First-principles data

| formula | symmetry | case | functional | average volume per atom [Å^3/atom] | experimental value |
|---|---|---|---|---|---|
| monoclinic AuTlBr4 | C2/m | -0.75% (010) biaxial strain | DFT (LDA) | 29.1 | - |
| Sn3Si5 | R3m | at 2 GPa | HSEsol | 24.1 | - |
| orthorhombic cobalt monoboride | Cmcm | - | revTPSS | 7.6 | CoB (Pnma): volume 7.86 Å³/atom (diffraction) |
| chalcopyrite silver indium telluride | - | +2.25% strain applied along the [110] axis | PET-MAD-S 1.6 (machine-learned potential) | 34.3 | unstrained AgInTe2 (I-42d): volume 33.02 Å³/atom (diffraction) |